Simulation summary

Q: What does DFT-HSE06 give for AgF3 in R-3c, #167?
A: The theoretical minimum direct energy gap is 2.38 eV and the mass density is 4.49 g/cm^3.

Task: estimate the DFT-HSE06 result for TlAuI2 in I-42m, #121.
Answer: theoretical minimum direct energy gap 2.04 eV

Task: estimate the DFT-PBE result for Cs6Pr4Te9 in P2/m (remark: 4f levels left out).
Answer: theoretical minimum direct energy gap 0.44 eV

Q: What does DFT-HSE06 give for MgZn2P2 in I-42d, #122?
A: The theoretical minimum direct energy gap is 1.94 eV.

Q: What does DFT-HSE06 give for stannite Cu2CdGeSe4 in I-42m, #121?
A: The theoretical minimum direct energy gap is 0.88 eV.
As measured, it has an optical gap of 1.2 eV (taken as a direct gap, at 300 K, from a Tauc plot of absorption, on a single crystal).

Task: estimate the DFT-HSE06 result for BaThO3 in I4/mcm.
Answer: theoretical minimum direct energy gap 5.08 eV

Task: estimate the DFT-HSE06 result for CaIn2As2 in P6_3/mmc, #194.
Answer: theoretical minimum direct energy gap 0.57 eV

Task: estimate the DFT-HSE06 result for Cs2KZn3As3 in P63/mmc.
Answer: theoretical minimum direct energy gap 1.17 eV

Task: estimate the DFT-PBE result for BeF2 in Amm2, #38.
Answer: theoretical minimum direct energy gap 8.16 eV

Q: What does DFT-HSE06 give for LuCdSbTe in P3m1, #156?
A: The theoretical minimum direct energy gap is 1.84 eV, the mass density is 7.00 g/cm^3 and the decomposition energy ΔEd (compound minus competing phases) is 44 meV atom⁻¹.

Task: estimate the DFT-HSE06 result for Ag2Al4Te7 in C2, #5.
Answer: theoretical minimum direct energy gap 2.25 eV

Task: estimate the DFT-HSE06 result for NaAsF4 in P2_12_12, #18.
Answer: theoretical minimum direct energy gap 6.56 eV

Task: estimate the DFT-r2SCAN result for K2NiF4-type Rb2MgF4 in I4/mmm, #139.
Answer: theoretical minimum direct energy gap 7.45 eV

Task: estimate the r2SCAN+rVV10 result for Cs3FeCl5 in Cmcm.
Answer: theoretical minimum direct energy gap 0.51 eV

Task: estimate the DFT-HSE06 result for PtSnBr6 in R-3, #148.
Answer: theoretical minimum direct energy gap 1.53 eV

Task: estimate the HSEsol result for K2Ag3InTe4 in P42/nnm.
Answer: theoretical minimum direct energy gap 1.33 eV, theoretical electronic band gap Eg with SOC included 1.08 eV, mass density 5.67 g/cm^3 and decomposition energy ΔEd (compound minus competing phases) 15 meV atom⁻¹

Q: What does DFT-HSE06 give for RbVCl3 in P6_3/mmc, #194?
A: The theoretical minimum direct energy gap is 4.43 eV.

Q: What does r2SCAN+U give for Na2CuNiF6 in P2_1/c, #14?
A: The theoretical minimum direct energy gap is 1.40 eV.

Task: estimate the r2SCAN+rVV10 result for AgBiTe2 in Fd-3m.
Answer: theoretical minimum direct energy gap 0.92 eV
When AgBiTe2 (rocksalt (B1), Fm-3m) is measured, the band gap is 0.3 eV.

Q: What does DFT-r2SCAN give for NaLuMo2O8 in I-4, #82?
A: The theoretical minimum direct energy gap is 3.44 eV.

Task: estimate the r2SCAN+rVV10 result for K2PtCl4 in P4/mmm, #123.
Answer: theoretical minimum direct energy gap 2.12 eV

Q: What does r2SCAN+rVV10 give for LiH5TeO6 in P1, #1?
A: The theoretical minimum direct energy gap is 3.84 eV.

Q: What does DFT-HSE06 give for La2CdS2I4 in R-3m, #166?
A: The theoretical minimum direct energy gap is 2.93 eV.

Task: estimate the DFT-HSE06 result for CoFeF6 in R-3, #148.
Answer: theoretical minimum direct energy gap 4.12 eV and mass density 3.55 g/cm^3